At the r²SCAN level, InB3N3P [R3m] shows a volume of 9.6 Å³/atom.
According to rVV10, Se [R-3] has a volume of 27.6 Å³/atom. In experiments on it, the volume is 27.51 Å³/atom (diffraction).
At the MACE-MPA-0+D3(BJ) (machine-learned potential) level, Te3Se5O18 [R3] shows a volume of 13.7 Å³/atom.
At the CAM-B3LYP level, CdAlSbSe [R3m] shows a volume of 29.0 Å³/atom.
According to r²SCAN, Ag4TiTe4 [I-42m] has a volume of 29.5 Å³/atom.
At the r²SCAN level, HfNb3S6 [R-3] shows a volume of 21.4 Å³/atom.
According to PBEsol, Ta3In [P4/mmm] has a volume of 18.4 Å³/atom.
At the r²SCAN level, Cd6S5Te [P3m1] shows a volume of 26.9 Å³/atom.
At the HSE12s level, W3In [Pm-3n] shows a volume of 16.5 Å³/atom.
According to HSE06, Sc2Se3 [C2/m] has a volume of 24.3 Å³/atom.
At the HSE06 level, MgIn2PbCl6 [R3] shows a volume of 29.8 Å³/atom.
At the HSE06 level, Mg2AlGaAs2O2 [Pc] shows a volume of 16.7 Å³/atom.
At the PET-MAD-S 1.6 (machine-learned potential) level, orthorhombic Cu2GeSe3 [Imm2] (-1% biaxial strain in the (001) plane) shows a volume of 21.5 Å³/atom. Measurements on unstrained Cu2GeSe3 (Cc) find a volume of 21.48 Å³/atom (293 K, diffraction).
According to HSE06, W2CoIr3 [R-3m] (remark: not the ground state) has a volume of 14.6 Å³/atom.
At the LDA level, CsRbGeBr4 [I4mm] shows a volume of 34.6 Å³/atom.
At the r²SCAN level, SrNb2Pt2 [I4/mmm] shows a volume of 21.7 Å³/atom.
At the r²SCAN level, GaAl4PSb4 [R3m] (+3% (0001) biaxial strain) shows a volume of 28.7 Å³/atom.
According to Stillinger-Weber (force field), HgZn2STe2 [I-4m2] has a volume of 26.8 Å³/atom.
At the OFR2 level, BeCd3S2Se2 [R3m] shows a volume of 23.7 Å³/atom.
According to PBEsol0+SOC, Al4GeHfO10 [Amm2] (at 2.5 GPa) has a volume of 10.1 Å³/atom.
According to BEEF-vdW, Ba2Ga4Te5Se3 [Pm] has a volume of 34.9 Å³/atom.
At the PET-MAD-S 1.6+D3(BJ) (machine-learned potential) level, Ca2Zn3Se4Te [Imm2] shows a volume of 28.0 Å³/atom.
At the BLYP level, KYTe2 [R3m] shows a volume of 38.5 Å³/atom.
At the rev-vdW-DF2 level, MgBr2 [P63mc] shows a volume of 26.6 Å³/atom.
According to r²SCAN, NiSi2 [I4/mcm] has a volume of 12.2 Å³/atom. As measured, NiSi2 (Fm-3m) has a volume of 13.17 Å³/atom (diffraction).
According to HSE06, RbTl2NbSe4 [I-42m] (P = 2 GPa) has a volume of 30.6 Å³/atom.
At the MACE-MPA-0 (machine-learned potential) level, Mg2Cd2Hg2TeS5 [C2] shows a volume of 27.3 Å³/atom.
According to MACE-MPA-0 (machine-learned potential), W2P3 [P-6m2] has a volume of 15.5 Å³/atom.
According to r²SCAN, NiO [R-3m] has a volume of 9.0 Å³/atom. When NiO (Fm-3m) is measured, the volume is 9.11 Å³/atom (diffraction).
According to PBEsol, Mo2Ir [P-6m2] has a volume of 14.9 Å³/atom.
According to PET-OMAD-S (machine-learned potential), ZrHfN2 [Pmmn] has a volume of 11.6 Å³/atom.
According to PBEsol, Y3AsS2 [P-3m1] has a volume of 21.5 Å³/atom.